Calculated properties

formula	symmetry	functional	cell volume per atom [Å³/atom]	lab value
Zr2NSe	P63/mmc	r2SCAN meta-GGA	16.0	-
RbHTe	P3̄m1	r2SCAN meta-GGA	36.1	-
TiCoSi	P6̄2m	r2SCAN meta-GGA	12.8	-
corundum-type Mg4Ta2O9	P-3c1	r2SCAN meta-GGA	10.8	volume 10.82 Å³/atom (diffraction)